First-principles data

Task: estimate the DFT (r2SCAN) result for nickel incorporated on the iron sublattice in LaFe₄P₁₂ (Im3̄) (Ni doping level: 25%) (remark: doubtful).
Answer: average DOS within approximately ±0.4 eV of the Fermi level 0.218 states/eV per atom

Q: What does HSEsol give for an atomically thin sheet of MoSeTe (P6₃mc) (1 layer thick)?
A: The theoretical minimum direct band gap is 1.927 eV.

Task: estimate the PET-OMAD-S+D3(BJ) (machine-learned potential) result for Ag₄BrCl₃ (Pm3̄m).
Answer: formation energy -0.42 eV/atom

Task: estimate the DFT (PBEsol) result for Ta₃Al₅ (P4/mmm).
Answer: average DOS within approximately ±0.4 eV of the Fermi level 0.440 states/eV per atom

Q: What does HSE06@PBE give for an atomically thin sheet of ZnCl₂ (R3̄m) (1 layer thick)?
A: The theoretical bandgap energy is 6.05 eV.

Task: estimate the GLLB-SC result for HgMg₂SeTe₂ (Imm2).
Answer: theoretical minimum direct band gap 1.994 eV

Q: What does DFT (LDA) give for TaNb₃O₁₀ (Cm)?
A: The formation energy is -3.16 eV/atom.

Q: What does PET-OMat-S (machine-learned potential) give for MoSi2-type HfPd₂?
A: The average volume per atom is 17.1 Å³ per atom.

Q: What does PET-OMat-S (machine-learned potential) give for Be2Co4GaGe (R-3m) (remark: without LO-TO splitting)?
A: The top zone-centre optical mode is 393 cm-1.

Task: estimate the SCAN result for P substituting for N in Ti2NbCN2 (Immm) (10% P).
Answer: average DOS within approximately ±0.4 eV of the Fermi level 0.363 states/eV per atom

Q: What does HSEsol give for In₂AlAs₃ (100) (I4̄m2) (4.2-Å-thick slab)?
A: The IP is 5.66 eV.

Q: What does DFT (r2SCAN) give for CdSnSb₂ (112̄0) (R3m) (6.9-Å-thick slab) (remark: doubtful: it includes the strain energy of another functional's geometry)?
A: The surface energy γ is 0.42 J/m2.

Q: What does DFT (PBEsol) give for ZrTiSi₂ (010) (P2₁/m) (5.5-Å-thick slab)?
A: The surface energy γ is 2.06 J/m2.

Q: What does DFT (PBE) give for orthorhombic NiSi (Pnma)?
A: The cell parameter a is 5.201 Å, the unit-cell parameter b is 3.334 Å, the c lattice constant is 5.640 Å, the density is 5.894 g/cc, the average nearest-neighbor distance is 2.289 Å and the shortest interatomic distance d_min is 2.289 Å.
Experiment gives it a = 5.186, b = 3.331, c = 5.625 Å (powder X-ray diffraction, on the paper's own axes) and a density of 5.97 g/cm³ (orthorhombic, calculated from X-ray lattice constants).

Task: estimate the hybrid DFT (HSE06) result for K₄ZnP₂ (112̄0) (R3̄m) (14.2-Å-thick slab).
Answer: theoretical bandgap energy 1.00 eV

Q: What does DFT (LDA) give for a sheet of Zr2N2ClBr (R3m) (2 layers)?
A: The energy of cleavage is 0.21 J/m2.

Task: estimate the rVV10 result for NbMoS₄ (P6̄m2) (ε_biaxial = +3%, strain plane (0001)).
Answer: cell parameter a 3.323 Å and c lattice constant 12.23 Å

Task: estimate the DFT (PBEsol) result for orthorhombic LaTaO₄.
Answer: cell parameter a 3.941 Å, unit-cell parameter b 14.66 Å, c lattice constant 5.602 Å, density 7.875 g/cc, average nearest-neighbor distance 2.018 Å and average nearest-neighbor distance around Ta (CN = 6) 1.984 Å
Experiment gives it a = 3.948, b = 14.688, c = 5.679 Å (diffraction, on the paper's own axes).

Q: What does DFT (PBEsol) give for PbZnS₂ (R3m)?
A: The conduction-band effective mass is 0.28 m0.

Q: What does DFT (PBE) give for gallium incorporated on the platinum sublattice (next to 6 Cu and 6 Pt) in IrPt₂Cu₃ (P3m1) (Ga doping level: 12.5%) (remark: doubtful)?
A: The total spin moment per cell is 0.038 Bohr magnetons.

Q: What does DFT (LDA) give for H-LaBO₃ (010) (7.7-Å-thick slab)?
A: The IP is 6.44 eV.

Task: estimate the DFT (PBE) result for the (010) surface of CdZn3O4 (Cm) (8.3 Å film).
Answer: EA 4.89 eV

Q: What does DFT (r2SCAN) give for a neutral cobalt-site vacancy in CoNi₂Si₆ (C2/m) (pure-element reservoirs, 36-atom supercell)?
A: The defect formation energy is 3.41 eV.

Task: estimate the PET-OMAD-S (machine-learned potential) result for a neutral nitrogen-site vacancy (next to 3 Al, 1 In and 2 Sc) in ScInAl₂N₄ (P2/m) (pure-element reservoirs, 32-atom supercell).
Answer: defect formation energy 2.84 eV